When ordered InSb0.5As0.5 [P-4m2] is calculated with HSE06+D3, the calculated bandgap is 0.32 eV. When InSb0.5As0.5 (alloy, zinc blende, F-43m) is measured, the band gap is 0.11 eV (film, 5 K, magneto-infrared transmission). We ran PBE on Ba2EuNbO6 [Fm-3m] and found that its formation enthalpy is -2.89 eV/atom. When Co2Cs5F12 [P4/m] is calculated with r2SCAN+U, the formation enthalpy is -2.62 eV/atom. We ran r2SCAN+U on AsO5V [Cc] (element: Li) and found that its mean potential for lithium intercalation is 3.88 V and its theoretical specific capacity for lithium insertion is 126 mAh/g. We ran PBE on ZrAs [Fm-3m] and found that its formation enthalpy is -1.10 eV/atom. We ran r2SCAN on AlCaF7Mg [Imma] and found that its formation enthalpy is -3.90 eV/atom. We ran r2SCAN on LaYMg4Si4 [P4/mmm] (no spin) and found that its shear modulus μ is 50 GPa and its elastic modulus is 122 GPa. When B2FeRh5Sc2 [P4/mbm] is calculated with r2SCAN, the magnetic moment is 0.47 μB/atom. Experimentally, it has a saturation moment per atom of 0.33 μB (ordered Ti3Co5B2 type, maximum measured value).